DFT results

* CuGaSeTe [I2₁2₁2₁], under biaxial strain of +2.4% in the (100) plane: r2SCAN+rVV10+SOC energy relative to the unstrained cell 6.643 meV/atom, mean in-plane stress, positive in tension 1.787 GPa
* 4H-SiC [P63mc], +3% shear strain between [0001] and [1-100]: Tersoff (force field) energy relative to the unstrained cell 4.639 meV/atom, shear stress 4.779 GPa
* ordered Hf₀.₅Ti₁.₅N [Imma]: vdW-DF3-opt2 density of states within about 0.4 eV of the Fermi level 0.506 states/eV per atom
* ScAsSe [I4/mmm]: PET-OMat-S (machine-learned potential) shear modulus (Hill average) 50.11 GPa, Young's modulus (Hill average) 123.7 GPa, elastic constant C11 153.7 GPa, elastic constant C12 62.78 GPa, elastic constant C13 32.94 GPa, elastic constant C33 139.5 GPa
* Bi2OS2 [P4/nmm], +3% biaxial strain in the (001) plane: r2SCAN+D3(BJ) volume 22.4 Å³/atom
* CsRbK₂Au₂Sb₂ [Pm]: DFT-r2SCAN (remark: doubtful) hole mass (harmonic mean over directions) 1.486 m_e
* BeZn₂STe₂ [P6₃mc]: DFT-PBEsol volume 23.0 Å³/atom
* ordered BaSn₀.₅Ge₀.₅ [Amm2], under biaxial strain of +1.5% in the (001) plane: r2SCAN+SOC density of states within about 0.2 eV of the Fermi level 0.284 states/eV per atom, mean Fermi velocity 3.165 10⁵ m/s
* CuSnBi [F4̄3m]: GAM lowest optical phonon at the zone centre (negative if imaginary) 73.74 cm⁻¹
* CsKRb₂Na₄Te₄ [I4mm]: DFT-PBEsol elastic constant C33 25.22 GPa, elastic constant C44 7.45 GPa, Poisson's ratio (Hill average) 0.286, longitudinal speed of sound in a polycrystal 2.819 km/s, transverse speed of sound in a polycrystal 1.542 km/s, elastic Debye temperature 154.2 K
* GeGaAsSe [P3m1]: rev-vdW-DF2 shear modulus (Hill average) 21.01 GPa, Young's modulus (Hill average) 51.60 GPa, elastic constant C11 102.2 GPa, elastic constant C12 22.70 GPa, elastic constant C13 17.74 GPa
* TaV₅Pd₄ [Cmmm]: DFT-PBEsol (remark: doubtful: it relaxed to a cell whose proportions differ from the given one's by over 8%) theoretical band gap 0.00 eV
* TiMo₂AlC₂ [P6₃/mmc]: DFT-PBEsol density of states within about 0.4 eV of the Fermi level 0.439 states/eV per atom, shear modulus (Hill average) 141.8 GPa, Young's modulus (Hill average) 353.9 GPa, elastic constant C11 413.6 GPa, elastic constant C12 155.1 GPa, elastic constant C13 145.4 GPa
* W₂Ag₂CuAl₃ [P4mm]: LAK volume 15.8 Å³/atom
* Ti₃Ge₅As [C2]: DFT-PBEsol lowest optical phonon at the zone centre (negative if imaginary) 103.7 cm⁻¹
* LaGd₂In [P4/mmm]: DFT-r2SCAN (remark: not the ground state) energy of formation -0.27 eV/atom
* NaGeCl₃ [R3c], under biaxial strain of +1.5% in the (0001) plane: r2SCAN+D3(BJ)-ATM volume 29.0 Å³/atom
* SrBeSbH [P3m1]: HISS+SOC theoretical band gap 1.95 eV
* Ta₂Ni [P4/nmm]: EAM (force field) volume 15.6 Å³/atom; vs observed: Ta2Ni (I4/mcm): volume 15.55 Å³/atom (diffraction)
* cubic BaZrO3 [Pm-3m], -2% uniaxial strain along [001]: GW (G₀W₀@HSE06) theoretical smallest direct gap 5.369 eV; vs observed: unstrained BaZrO3 (cubic perovskite, Pm-3m): smallest direct gap 4.89 eV (UV-visible transmittance)
* Ag₂Ga₂GeO₆ [C2/m], at 3 GPa: DFT-HSE06 lowest optical phonon at the zone centre (negative if imaginary) 61.71 cm⁻¹
* SrCaAu₂Ga₂ [P3̄m1], uniaxial strain ε = +1.5% along [11̄00]: DFT-r2SCAN density of states within about 0.2 eV of the Fermi level 0.493 states/eV per atom, energy relative to the unstrained cell 1.657 meV/atom, uniaxial stress, positive in tension 1.540 GPa
* In₂GaAlP₄ [Pm]: PET-OMAD-S (machine-learned potential) lowest optical phonon at the zone centre (negative if imaginary) 49.54 cm⁻¹
* Ni₂PdO₄ [Cmmm]: DFT (LDA) largest spin moment on one atom 1.193 μB